1. NbPS (space group Immm): PBE formation energy per atom -0.85 eV/atom
2. MnF2 (space group I4/mcm): PBE site magnetic moment (max.) 4.34 μB, magnetisation μ0M 0.00 T, energy advantage of parallel spin alignment over the best alternative arrangement -28 meV per magnetic atom; vs experimental value: MnF2 (rutile, P42/mnm): ordered moment 5 μB (for Mn)
3. LiFe2F6 (space group P1): r²SCAN+U mean atomic volume 11.4 Å³ per atom; vs experimental value: LiFe2F6 (P42nm): volume 11.34 Å³/atom (diffraction)
4. Ni3Be (space group Pm-3m): r²SCAN mean atomic volume 9.8 Å³ per atom
5. Ca2Hf2Ge2O (space group I4/mmm): r²SCAN formation energy per atom -1.32 eV/atom
6. MoO(P2O7) (space group P1): PBEsol, harmonic softest optical mode frequency at q = 0 in GGA-PBEsol (negative if unstable) 92 cm-1, PBEsol wavenumber of the highest mode at q = 0 with no LO-TO correction 1274 cm-1, PBEsol frequency of the softest cell-doubling mode (negative values denote imaginary modes) 33 cm-1, most negative imaginary-mode wavenumber calculated with the PBEsol functional (0 if none) 0 cm-1, maximum phonon frequency (PBEsol) 1301 cm-1, centroid of the PBEsol phonon density of states 499 cm-1
7. RaSrCrSbO6 (space group F-43m): r²SCAN formation energy per atom -2.45 eV/atom
8. KCoCl3 (space group P4/mmm): r²SCAN+rVV10 site magnetic moment (max.) 2.53 μB, magnetisation μ0M 0.00 T, energy advantage of parallel spin alignment over the best alternative arrangement -68 meV per magnetic atom
9. simple cubic P: r²SCAN+rVV10 crystallographic density Dx 3.58 g/cm^3, decomposition energy (negative if stable) 108 meV per atom, cohesive energy (E_coh) 3.44 eV/atom, density of states at the Fermi level 0.29 per eV per atom; vs experimental value: P (molecular P4): density 1.82 g/cm³; P (white (P4 molecular), I-43m): cohesive energy 316.5 kJ/mol (standard enthalpy of atomization)
10. PbSc2Se4 (space group Cmcm): r²SCAN+rVV10 net spin moment 0.00 μ_B/atom
11. orthorhombic LaYO3 (space group Pnma): HSE06 mean atomic volume 15.2 Å³ per atom
12. open-framework Si (Si24) (space group Cmcm): LAK mean atomic volume 21.8 Å³ per atom; vs experimental value: Si (Fd-3m): volume 20.02 Å³/atom (300 K, diffraction)
13. SrCa2Br6 (space group Pbcn): HSE06 theoretical band-gap energy 5.66 eV
14. alpha-Sr2CrO4 (space group I4/mmm): PBE+U electronic dielectric constant 6.00, lowest zone-center optical phonon frequency 113 cm-1, highest zone-centre vibrational frequency including the LO shift 738 cm-1
15. UCo (space group Pmma): r²SCAN modulus of elasticity in shear 69.3 GPa, Young's modulus 175 GPa
16. Ti2O3 (space group C2/c): r²SCAN+U crystallographic density Dx 4.46 g/cm^3; vs experimental value: Ti2O3 (trigonal, R-3c): density 4.6 g/cm³
17. RbZn2AlAs2Se (space group P42/mmc): r²SCAN+rVV10 theoretical Eg^dir 1.18 eV
18. NiAs-type FeS: r²SCAN formation energy per atom -0.43 eV/atom; vs experimental value: formation enthalpy -95.3 kJ/mol, or -0.494 eV/atom (NiAs type, 298 K)
19. YTaO4 (space group I41/amd): PBE formation energy per atom -3.16 eV/atom; vs experimental value: YTaO4 (M' monoclinic, P2/c): formation enthalpy -2067 kJ/mol (powder, 298 K, oxide melt solution calorimetry with literature oxide enthalpies)
20. VTcI6 (space group P21/m): r²SCAN+rVV10 crystallographic density Dx 5.39 g/cm^3, decomposition energy (negative if stable) -35 meV per atom, cohesive energy (E_coh) 3.03 eV/atom
21. HfTa4C3S (space group P-3m1): the learned potential PET-MAD, at its own relaxed structure and not DFT's MLIP-relaxed volume 14.17 Å³ per atom, ML-potential energy of formation for structures optimised with the same potential -0.853 eV/atom, ΔE_MLIP vs. competing phases (all phases MLIP-relaxed) 94 meV per atom
22. RuAsP (space group Pmn21): r²SCAN K0 180 GPa
23. Co(ClO4)2 (space group R-3): r²SCAN+rVV10 crystallographic density Dx 3.11 g/cm^3, decomposition energy (negative if stable) 195 meV per atom, cohesive energy (E_coh) 2.96 eV/atom; vs experimental value: Co(ClO4)2 (R-3m): density 2.95 g/cm³
24. RbBeVS4 (space group I-4): a learned potential, harmonic, on a structure that the potential relaxed and DFT didn't lowest Γ-point optical phonon frequency from a machine-learned potential (negative if imaginary) 44 cm-1, highest Γ-point phonon frequency without LO-TO splitting (machine-learning potential) 634 cm-1, lowest phonon frequency at cell-doubling wavevectors from a machine-learning potential (negative if imaginary) 36 cm-1, frequency of the most unstable phonon mode with a machine-learned interatomic potential (negative, or 0 if all modes are stable) 0 cm-1, upper limit of the phonon spectrum predicted by an ML potential 651 cm-1, ⟨ωph⟩ (ML potential) 253 cm-1
25. FeCoPt2 (space group I4/mmm): r²SCAN+rVV10 crystallographic density Dx 15.52 g/cm^3, decomposition energy (negative if stable) -27 meV per atom, cohesive energy (E_coh) 5.83 eV/atom, density of states at the Fermi level 0.43 per eV per atom
26. La2NiPtO6 (space group P21/c): r²SCAN+rVV10 formation energy per atom -2.44 eV/atom
27. LiSrScF6 (space group P321): DD-r²SCANH with spin-orbit coupling DD-r²SCANH Eg(min. direct) − Eg(fundamental) 0.05 eV
28. Ni3TeO6 (space group R3): r²SCAN+U crystallographic density Dx 6.36 g/cm^3, decomposition energy (negative if stable) -39 meV per atom
29. Mg-stabilized sodium beta″-alumina (Na2MgAl10O17) (space group R3m): r²SCAN+rVV10 crystallographic density Dx 3.33 g/cm^3, decomposition energy (negative if stable) 13 meV per atom, cohesive energy (E_coh) 6.20 eV/atom; vs experimental value: Na2MgAl10O17 (β''-Al2O3, R-3m): density 3.3 g/cm³
30. Na2ZnSnS4 (space group I-4): r²SCAN+rVV10 mean atomic volume 23.9 Å³ per atom
31. HfZr2O5Te (space group Pmmn): r²SCAN+rVV10 formation energy per atom -3.32 eV/atom
32. YCoGa2 (space group Cmmm): r²SCAN formation energy per atom -0.53 eV/atom